crystal, space group, system, measured, method, remark, result
tetragonal Sr₂BiVO₆, I4/m, -, -, HSEsol, -, calculated minimum direct band gap 1.768 eV
SnSSe, -, "atomically thin sheet, +4.8% in-plane biaxial strain", -, DFT-PBEsol, -, calculated E_gap 1.15 eV
monoclinic HfSiO₄, P2, -, HfSiO4 (I41/amd): volume = 10.73 Å³/atom (diffraction), DFT-PBEsol, -, mean atomic volume 16.5 A^3/atom
ZrSnSe₄, -, "atomically thin sheet, in the TiSnSe₄ lattice", -, WC, -, DOS within ~0.2 eV of E_F 0.187 states/eV per atom
trigonal Sn₂Sb₂O₅, P3̄m1, -, -, rev-vdW-DF2, -, mean atomic volume 16.1 A^3/atom
monoclinic InGaAlN₃, Cc, -, -, DFT (LDA), doubtful: it includes the strain energy of another functional's geometry, formation energy per atom -0.89 eV/atom
tetragonal Sc₂CoGa₈, P4/mmm, -, -, DFT-PBE, -, formation energy per atom -0.46 eV/atom
monoclinic CdMnSSe, Cm, -, -, DFT-r2SCAN, doubtful: it includes the strain energy of another functional's geometry, formation energy per atom -0.88 eV/atom
monoclinic InGa₇Se₄S₄, Cm, -, -, PET-OMAD-S+D3(BJ) (machine-learned potential), without LO-TO splitting, top zone-centre optical mode 341 1/cm
orthorhombic TaNb₂N₃, Cmcm, Cmcm atomic arrangement with 33% mixed pairs, -, LAK, doubtful: it includes the strain energy of another functional's geometry, energy relative to the Amm2 ordering -3.114 meV per atom
P, -, atomically thin sheet, -, PET-OMat-S (machine-learned potential), -, lowest optical phonon frequency at Γ (imaginary shown as negative) 127.8 1/cm
rhombohedral InAlO₃, R3m, -, -, DFT-PBEsol, -, elastic tensor component C33 324.1 GPa; elastic tensor component C44 105.2 GPa; Poisson's ratio from the Hill-averaged bulk and shear moduli 0.304; longitudinal sound speed in the polycrystalline material 7.390 km/s; polycrystalline shear wave velocity 3.920 km/s; Debye characteristic temperature from elastic data 587.7 K
CuGaTi2O6, P4/mmm, -, -, DFT (LDA), doubtful: it includes the strain energy of another functional's geometry, formation energy per atom -1.96 eV/atom
WNbC, R3m, -, -, DFT-PBEsol, -, DOS within ~0.2 eV of E_F 0.590 states/eV per atom; avg. Fermi velocity v_F 5.058 10⁵ m/s; isotropically averaged Drude plasma energy 5.859 eV; ab-plane unscreened plasma frequency 5.986 eV; c-axis Drude plasma frequency 5.598 eV; orientationally averaged ρλ figure of merit 8.078 10⁻¹⁶ Ω m²
BAl2N3, P3m1, at 12 GPa, -, GW (G₀W₀@PBE), -, calculated E_gap 4.47 eV
PtS, P42/mmc, -0.75% biaxial strain in the (001) plane, -, PET-MAD-S 1.6 (machine-learned potential), without LO-TO splitting, top zone-centre optical mode 475 1/cm
cubic Ti₂MnOs, Fm3̄m, under 1.5 GPa, -, DFT-PBEsol, -, magnetic moment 0.12 μB per atom
Heusler MnNi₂Sn, -, -, -, DFT (LDA), -, DOS within ~0.2 eV of E_F 0.628 states/eV per atom; avg. Fermi velocity v_F 4.538 10⁵ m/s; near-E_F spin polarization -27.30 %; maximum atom-resolved spin moment 3.677 μ_B
trigonal Mo₂S₂SeTe, P3m1, "ε_[112̄0] = +1%, uniaxial", -, PBE+D3(BJ), -, lattice parameter along the a axis 3.261 Å; c-axis length 12.59 Å; mass per unit volume 6.582 g/cm³; mean nearest-neighbor separation 2.496 Å; minimum first-shell distance around S 2.423 Å; maximum first-shell bond length around sulfur 2.433 Å
orthorhombic Pb₃Zr₂TiO₉, Amm2, -, -, DFT (LDA), -, calculated E_gap 2.60 eV
Bi₃Sb₃SeS₂Te₆, -, atomically thin sheet, -, DFT (LDA), -, lattice parameter along the a axis 7.218 Å; mean nearest-neighbor separation 2.905 Å; z_max − z_min of the atomic positions 7.297 Å; minimum first-shell distance around Sb 2.959 Å; maximum first-shell bond length around antimony 3.121 Å
monoclinic FeCoNi₂B₄, Pm, "ε_[100] = -3.6%, uniaxial", -, revTPSS, -, DOS within ~0.2 eV of E_F 0.388 states/eV per atom
tetragonal Mn₆AuGaC₂, P4/mmm, -0.5% isotropic strain within the (100) plane, -, DFT-PBE, -, c-axis length 7.724 Å; mass per unit volume 8.705 g/cm³; mean nearest-neighbor separation 2.097 Å; minimum first-shell distance around C 1.927 Å; maximum first-shell bond length around carbon 1.972 Å; out-of-plane strain ε_⊥ for the (100) orientation 0.435 %
orthorhombic Ti₃CoPd₂Ge₃, Amm2, "ε_[001] = -1%, uniaxial", -, DFT-PBE, -, mean atomic volume 15.1 A^3/atom